At the r²SCAN level, an In atom (bonded to 6 O at 2.08 to 2.54 Å) in amorphous mixed oxide of indium, gallium and zinc in the atomic proportions 3:1:2 (non-defective cell, melt-quench realization 7) (remark: such values missed their lab check, which had only other elements; a learned potential made the glass) shows a ¹¹⁵In quadrupole coupling C_Q (eQV_zz/h) of -147 MHz and a η (EFG) of 0.68.
According to ωB97M-V/SMD//B3LYP-D4, the transition state in the aqueous cleavage of the Si-O bond of Si(OSiH3)(CH3)2-OSiH3 (a cluster model of a low-k organosilicate) by H3PO4 (3 further explicit waters, etchant at 1 mol/L, direct path with no adduct; at this point: Si-O forms, Si-O breaks and 4 H transfers) has a Si(central)–O(leaving) Wiberg index of 0.46, a charge of the central Si in Knizia's intrinsic atomic orbital scheme of 1.65 e, an IAO atomic charge on the departing O atom of -0.94 e and a bond order (Wiberg) of the nascent Si–O bond of 0.33.
At the a collision-limit estimate on ωB97M-V//PBE0-D3(BJ) level, the gas-phase reaction Ta(NEt)H3 → Ta(NEt)H2 + H (remark: not checked against measurements) shows a log10 k_∞ (s⁻¹), upper bound, 200 °C of -20.3, a log10 k_∞ (s⁻¹), upper bound, 300 °C of -13.8 and a log10 k_∞ (s⁻¹), upper bound, 400 °C of -9.3.
According to LAK on r2SCAN geometries, an In atom (neighbours O at 2.07, 2.11, 2.16, 2.16 and 2.25 Å; nearest metal Zn at 2.91 Å; 5.29 Å from the defect) at an O vacancy (charge +1; the missing O was bonded to 2 In and 3 Zn; nearest metals Zn at 1.9 Å, In at 2.2 Å, Zn at 2.4 Å, Zn at 2.6 Å and In at 2.6 Å) in amorphous In-Zn oxide (In:Zn = 1:1) (remark: a learned potential made the glass; it may ionize in a larger cell; this form is never the stable one in HSE06) has a l = 0 component of the spin population in the atom's PAW augmentation sphere of 0.003 electrons, a p-orbital spin population in the atom's PAW sphere of 0.003 electrons and a l = 2 spin population in the atom's PAW augmentation sphere of 0.001 electrons.
According to HSE, Liᵢ in monoclinic gallium oxide (lowest formation energy configuration for each q) (remark: not checked against measurements) has an algebraically smallest eigenvalue of P_ij, the elastic dipole tensor, in the +1 charge state with E_F at the valence-band edge (positive if the crystal expands) of 0.9 eV, an intermediate principal component of the defect elastic dipole in charge state +1, Fermi energy at the valence-band maximum, positive for a defect that expands the host of 4.7 eV and a highest principal component of the elastic dipole tensor, P_max (charge state +1, Fermi level at the valence band maximum, positive for expansion of the host) of 10.9 eV.
At the LAK level, cubic intermetallic LiPt₇ [#225] (remark: not checked against measurements) shows a ρ₀λ product (constant mean free path approximation) of 5.47 ×10⁻¹⁶ Ω m².
At the RPBE level, hexagonal intermetallic MgAu₂Ga [#194] shows a lattice constant a of 4.4839 Å and a lattice parameter c of 8.8609 Å. When MgAu2Ga (P63/mmc) is measured, a = 4.402, c = 8.54 Å (297 K, diffraction).
According to rev-vdW-DF2//r2SCAN+rVV10, SiF₄ on 4H-SiC(0001) terminated by one OH group per surface Si atom (coverage 1.02 × 10¹⁴ cm⁻², molecular state) (remark: not checked against measurements; an idealized termination) has an E_ads (negative for stable adsorption) of -0.23 eV.
At the ωB97X-D3(BJ) level, the gas-phase reaction Hf(CH3)2Cp2 + C6H5OH → Hf(OC6H5)(CH3)Cp2 + CH4 (second reactant: a molecular model of a phenolic hydroxyl; surface modeled: an oxidised carbon mask, or a resist) shows a length of the newly formed Hf–O bond in the first product of 1.99 Å, a Hf-O Mayer BO (bond formed, product 1) of 0.94, a Hirshfeld atomic charge of hafnium in product 1 of 0.57 e, a r(H–C) for the bond formed in the second product of 1.10 Å and a Mayer bond order of the new H-C bond in the second product of 1.00.
At the r2SCAN+rVV10 level, GaN (wurtzite), Lu content 33.3% of cation sites (zero stress, single Ga₃₂Lu₁₆N₄₈ SQS, homogeneous polarization switching via the nonpolar h-BN-like phase) shows a V‡ per cation site of 24.92 Å³, an axial ratio c/a at the transition state of 1.335 and a calculated electronic band gap (at the transition state) of 1.48 eV.
At the B3LYP-D4/C-PCM with no outer waters level, aqueous [Hf(C6H5O7)(OH)3]²⁻ (distorted octahedral, singlet, ligand bound by 1 alcohol OH and 2 carboxyl O, protonated at coordinated alcohol O; ligand, in any protonation state: citrate) shows an O–H distance for the bond involving the most positive hydrogen atom of 0.966 Å, a zero point energy E_ZP of 402.3 kJ/mol and a coordination number of hafnium of 6.
According to scalar-relativistic MP2, the isolated neutral Ni–Kr diatomic system (energy: CM frame, scattering: classical, potential: repulsive part, state: lowest found) (remark: not checked against measurements; less sure, as one determinant describes the pair poorly; far from CCSD(T), as second order isn't enough) has an elastic momentum-transfer cross section Q_m at 100 eV of 3.67 Å², an elastic momentum-transfer cross section Q_m at 300 eV of 2.35 Å², an elastic momentum-transfer cross section Q_m at 1000 eV of 1.33 Å² and an elastic momentum-transfer cross section Q_m at 3000 eV of 0.678 Å².
At the PBE0-D3(BJ)/SMD//B3LYP-D4 level, the reaction HBr + Ga(OH)₂(OGa(OH)₂(H₂O))(H₂O) → GaBr(OH)₂(H₂O) + Ga(OH)₃(H₂O) in water (purely implicit solvation in pure water, undissociated molecules at 1 M) (remark: checked against only a few measurements) shows a ΔG at 25 °C of -34.6 kJ/mol.
At the r2SCAN+rVV10 level, the etch step *WO + *Cl → WOCl(g) (the W is an adatom, and takes Cl from the terrace) on W(110) with 3.5 Cl/nm² on the terrace (cell area 1.13 nm²) (remark: not checked against measurements) shows an activation energy barrier of 0.57 eV and a reverse barrier from the adsorbed products of 1.35 eV.
At the PBE0-D3(BJ) on r2SCAN+rVV10 geometries level, the reaction B-C + H2O → B-OH + H-C of one molecule with one B-C bond in amorphous SiBCN with 8% H (modelled as Si28B24N54C8H10) (at one 1.61 Å bond picked as typical, with the attacked B bonded to 2 N and 1 C, and the leaving C to 1 B and 3 Si at angles of 102°, 110° and 132° to the bond) (remark: the glass is a bond-switching model; this glass's gap and easiest reactions may be those of defects; a higher saddle may lie on the way) shows a calculated band gap E_g at Γ for the transition structure of 4.30 eV.
At the r²SCAN level, O interstitial in an Ru(0001)/amorphous HfO₂/Ru(0001) stack (interface #1, 2.2 Å from the electrode's outermost atomic layer, 10.5×10¹³/cm²) (remark: one site in one model; includes a wider rearrangement of the stack; not checked against measurements) shows a formation energy at the metal gate Fermi level, chemical potential from O₂ molecules of -3.65 eV.
According to RPBE//rev-vdW-DF2, MoOF adsorbed on Mo(110) with an C precoverage of 8.9 nm⁻² (A = 1.12 nm²) (remark: the same calculation in rev-vdW-DF2 missed its lab check on clean surfaces; the surface itself rearranges; the layer rearranges into a higher form than its reference, and a lower one may exist; an adsorbed state may be short-lived; the layer has a lower arrangement that the search missed; may include a further rebuilding of the surface) has an adsorption energy (negative values indicate binding) of -4.91 eV and a ΔΔE_ads vs. clean surface (positive = weaker binding) of -0.53 eV.
At the HSE06 on r2SCAN geometries level, a Ga atom (bonded to 5 O; 2.46 Å from the defect) at interstitial H (charge -1; as a hydroxyl; nearest metals Zn at 2.4 Å, Ga at 2.5 Å, Ga at 2.7 Å, Zn at 2.9 Å and Zn at 2.9 Å) in amorphous InGaZnO4 (remark: such values missed their lab check; a learned potential made the glass; it may ionize in a larger cell; metals trap two of the electrons, and in HSE06 such forms are almost never as stable as charge +1) shows a ⁷¹Ga quadrupole coupling C_Q (eQV_zz/h) of -16.0 MHz.
According to LDA, polar orthorhombic (Pca21) ZrO₂ with Al on 6.25% of the cation sites and compensating vacancies on 1.56% of the O sites, with the dopants filling adjacent cation planes in turn, normal to the polar phase's b axis (unstrained Zr₃₀Al₂O₆₃ supercell) (remark: not checked against measurements) has a B_H of 209 GPa and a modulus of rigidity (Hill average) of 94 GPa.
According to transition-state theory on ωB97M(2)//PBE0-D3(BJ), the gas-phase reaction HfEtCl3 → HfHCl3 + C2H4 (remark: not checked against measurements; the saddle lies below the separated products) has a log10(k∞/s⁻¹) at 200 °C of -2.3, a log10(k∞/s⁻¹) at 300 °C of 0.3 and a log10(k∞/s⁻¹) at 400 °C of 2.2.
According to LAK on r2SCAN geometries, an O atom (bonded to 2 In and 1 Ga; 3.89 Å from the defect) at an O vacancy (charge +2; the missing O was bonded to 2 In, 1 Ga and 1 Zn; nearest metals Ga at 1.7 Å, Zn at 2.1 Å, In at 2.4 Å, In at 2.5 Å and In at 3.5 Å) in amorphous mixed oxide of indium, gallium and zinc in the atomic proportions 2:3:1 (remark: such values missed their lab check; a learned potential made the glass; includes a lasting rearrangement of the glass) has a C_Q (e²qQ/h) of ¹⁷O of 4.41 MHz.
At the PBEsol on r2SCAN+rVV10 geometries level, a rutile-based superlattice of TiO₂ and SiO₂ layered parallel to the (110) plane (3 and 1 cation planes in turn, stress-free, space group Pmma, the ideal rutile cell's axes a ≤ b) (remark: this method missed its lab check; functionals give different space groups) shows an optical dielectric constant along the a axis of 6.31, an optical dielectric constant along the b axis of 6.31 and a high-frequency dielectric constant along c of 7.72.
At the LAK on r2SCAN geometries level, a Zn atom (bonded to 4 O; 3.90 Å from the defect) at interstitial H (charge -1; as H on metal; nearest metals Zn at 1.7 Å, Zn at 1.7 Å, In at 2.6 Å, Zn at 2.8 Å and Zn at 3.0 Å) in amorphous In-Zn mixed oxide with a molar In-to-Zn ratio of 1:3 (remark: such values missed their lab check; a learned potential made the glass; usually not the lowest form at this charge; includes a lasting rearrangement of the glass) shows a ⁶⁷Zn quadrupole coupling constant (C_Q) of 19.1 MHz.
According to r2SCAN+rVV10, the band of the antisymmetric C-H stretch of CH3 bonded to N (the higher in wavenumber of 2 such; 2 modes per cell) at the reacting site after the step N-H* + Hf(NEtMe)4 → N-Hf(NEtMe)3* + HNEtMe on α-cristobalite SiO₂(101) at a coverage of 4.9 NH₂ nm⁻² (simulation cell of 1.6 nm²) (remark: such values missed their lab check in r2SCAN+rVV10; one of several forms of this termination; the product may have lower forms) has a harmonic frequency ω of the band's lowest-frequency mode of 3059 1/cm and a highest harmonic frequency in the band of 3067 1/cm.
According to rev-vdW-DF2, Al(CH₃)F₂* on Rh(211) (remark: some starts fell apart, so it may be short-lived) has a ΔZPVE on adsorption of 0 eV, a net adsorbate charge (Bader partitioning of the electron density) of 0.36 e, an adsorbate-induced work function change, one adsorbate per 1.07 nm² of 0.39 eV and a largest harmonic frequency of the adsorbed species of 3006 1/cm.
At the ωB97X-D3(BJ) level, gaseous Ir(allyl)⁻ (doublet, anion of: (allyl)iridium) shows a zero-point energy correction of 1.890 eV.
At the detailed balance with unit sticking on RPBE//rev-vdW-DF2 level, CO adspecies on the Si termination of C54 TiSi₂(111) (remark: the same calculation in rev-vdW-DF2 missed its lab check on binding energies) shows a log10 of the desorption rate constant in s⁻¹ at 200 °C of 6.9, a log10 of the desorption rate constant in s⁻¹ at 300 °C of 8.4 and a log10 of the desorption rate constant in s⁻¹ at 400 °C of 9.5.
According to CCSD(T)//PBE0-D3(BJ), the gas-phase reaction SbMe2(NiPr2) → SbMe2 + NiPr2 (remark: not checked against measurements) has a bond dissociation enthalpy at 298 K of 219.3 kJ/mol.
According to GGA-PBEsol, diffusion of interstitial nitrogen in fcc gold (path: the lowest for long-range travel) (remark: this method missed its lab check) has a volume of migration, defined as +∂E_m/∂p of -0.1 Å³, a strain derivative of the migration barrier for biaxial strain in the (111) plane (tensile positive), minimum over orientations of -60 meV/%, a highest slope of migration energy vs. tensile biaxial strain in the (111) plane among hop orientations of 21 meV/% and a strain coefficient of the migration energy under uniaxial tension along [100] of 0 meV/%.
According to RPBE on rescaled r2SCAN geometries, Clᵢ in trigonal ditantalum nitride [#162] (Cl pushes one N aside and takes its lattice position, HCl/H₂ atmosphere at 1 bar of each gas, barring compound formation) (remark: not checked against measurements; the lowest interstitial has a host atom off its site, which may take a high barrier to reach) has a common logarithm of the equilibrium Cl-to-host atom ratio in solid solution at 100 °C of -94.9, a common logarithm of the equilibrium Cl-to-host atom ratio in solid solution at 400 °C of -55.2 and a common logarithm of the equilibrium Cl-to-host atom ratio in solid solution at 800 °C of -36.7.
According to rev-vdW-DF2, the surface reaction Al(CH₃)₂F_ads → Al(CH₃)F_ads + CH₃_ads at the Al/Rh-terminated (110) surface of RhAl (remark: this method missed its lab check) has an intrinsic activation energy of the surface step, from the adsorbed reactant of 0.02 eV and an E_TS relative to the gas-phase reactant of -1.69 eV.
According to rev-vdW-DF2, AlF₃(ads) on CoAl(110) with Al/Co termination has a nearest-neighbour Al_ads–Co_surf distance of 2.35 Å, a minimum Al(ads)-Al(surf) bond distance of 2.81 Å, a nearest-neighbour F_ads–Al_surf distance of 1.93 Å and a length of the longest Al-F bond within the adsorbed species of 1.81 Å.